Simulation summary

When Ga5O8Zn (F-43m) is calculated with r2SCAN, the photon-energy span of the optically clear window above the lowest-lying plasmon mode is 4.08 eV, the energy width of the hyperbolic regime is 0.00 eV, the CIE 1976 a,b chroma is 30, the lightness L* is 20, the red–green coordinate a* is 30 and the b* (yellowness/blueness) is -6.
When AsInTeZn (R3m) is calculated with r²SCAN's bands fitted to HSE06's (with spin-orbit coupling), the energy gap Eg of the band structure used, at the HSE06+SOC level is 0.74 eV.
We ran r²SCAN+D4 on the (001) surface plane of SbScTe3 (Pnma) and found that its ionization potential is 5.12 eV.
We ran HSE06, on the structure from r²SCAN+rVV10, of the electrons alone, at long wavelengths on ordered Hg0.5Cd0.25Zn0.25S (I-42m) and found that its birefringence Δn calculated with HSE06 is 0.018 and its n (HSE06) is 2.517.
We ran perturbation theory (r²SCAN) on In2S3 (R-3c) and found that its AMSET input high-frequency relative permittivity is 7.8.
We ran r²SCAN+rVV10 on AlS (R3m) and found that its bulk elastic modulus is 35 GPa.
We ran r2SCAN on FeCo (R-3m) and found that its theoretical density is 8.24 g cm⁻³, its formation energy ΔEcp relative to the most competing phases is 229 meV atom⁻¹, its cohesive energy (E_coh) is 4.69 eV per atom and its density of states at the Fermi level is 0.58 per eV per atom. As measured, FeCo (phase not stated) has a density of 8031 kg/m³, or 8.031 g/cm³.
We ran G₀W₀@r²SCAN on germanium diarsenide (Pbam) and found that its onset energy of fast electron-initiated impact ionization (G0W0) is 4.39 eV, its computed G0W0 band gap used for the impact ionization rates is 1.36 eV, its onset energy of fast impact ionization for holes (G0W0) is 4.1 eV and its G_0W_0 lifetime τe at E − E_CBM = 15 eV is 0.48 fs. In experiments on it, the band gap is 1.06 eV.
We ran HSEsol on HgK2Se4Sn (I-42m) (remark: without LO-TO splitting) and found that its ω_max(Γ) is 248 cm^-1.
We ran r2SCAN on B2Cr2Si (Cmmm) and found that its rms electron velocity at the Fermi level is 3.29 10⁵ m/s, its ωp (E ∥ a) is 2.35 eV, its intraband plasma frequency for b-axis polarisation is 2.62 eV and its plasma energy along the c direction is 3.95 eV.
We ran r²SCAN+rVV10 on VZn2 (Cmmm) and found that its theoretical density is 7.30 g cm⁻³, its formation energy ΔEcp relative to the most competing phases is -17 meV atom⁻¹, its cohesive energy (E_coh) is 2.88 eV per atom and its density of states at the Fermi level is 0.30 per eV per atom.
We ran HSE06 on I2Sc2Si (R-3m) and found that its computed bandgap is 0.29 eV.
When ordered TiGe0.25Si0.75 (P2_1/m) is calculated with r²SCAN, at 300 K with vibrations, the r2SCAN volume at 300 K including vibrational effects is 15.18 Å³ per atom.
We ran G₀W₀@r²SCAN on Ag2HgS2SnTe2 (C2) and found that its G0W0 Fermi surface complexity factor for electrons is 0.8, its G0W0 electron effective mass along the lightest direction is 0.06 m_e, its G0W0 electron effective mass along the heaviest direction is 0.10 m_e, its assured electron Fermi-surface complexity factor Nv*K* at the G₀W₀ level is 0.8 and its assured electron density-of-states effective mass (G0W0) is 0.07 m_e.
When BaTe4Y2 (Pnma) is calculated with HSE06, the computed smallest direct gap is 1.47 eV.
When the (0001) surface of Ba3SbBO3 (P63/mmc) is calculated with r²SCAN+rVV10 (remark: may be polar), the surface formation energy is 0.79 J/m².
When the (01-18) surface plane of Ge3Te4 (R-3m) is calculated with r2SCAN, the work function φ is 4.53 eV.
We ran r²SCAN+U on Fe4Mg3O24V6 (P-1) and found that its elastic shear modulus is 46 GPa and its Young modulus is 120 GPa.
When the (401) surface plane of S2Sb3Te2 (C2/m) is calculated with r²SCAN+rVV10, the surface formation energy is 0.27 J/m².
When CdCuF4 (I4/mcm) is calculated with Boltzmann equation in the hybrid HSE06 (remark: without scattering by spins), the lattice thermal conductivity anisotropy κ_max/κ_min at 300 K (HSE06) is 1.12, the κL along the lowest-κL direction (HSE06, 300 K) is 2.56 W/m·K and the mean phonon thermal conductivity at 300 K from Boltzmann transport with the HSE06 hybrid functional is 2.67 W/m·K.
We ran HSE06 on Zn2Ge2AsP3 (C2) and found that its computed smallest direct gap is 1.93 eV and its computed electronic band gap Eg with SOC included is 1.75 eV.
We ran r2SCAN on the (001) surface of CuGa5Se8 (P-42m) and found that its surface formation energy is 0.26 J/m².
We ran r2SCAN on Cd3BeSe4 (I-42m) and found that its bulk elastic modulus is 58 GPa.
When the (10-14) surface of CaVO2 (R-3m) is calculated with r2SCAN, the ionization potential is 1.52 eV.